Computed values

1. antifluorite Li2Te (Fm-3m), -3% uniaxial strain along [001]: PET-OMAD-S (machine-learned potential) volume 22 Å³ per atom [experimental value: unstrained Li2Te (Fm-3m): volume 22.93 Å³/atom (diffraction)]
2. ZnSiO3 (Imm2), -1.2% biaxial strain in the (100) plane: PBEsol mean electron mass 0.34 electron masses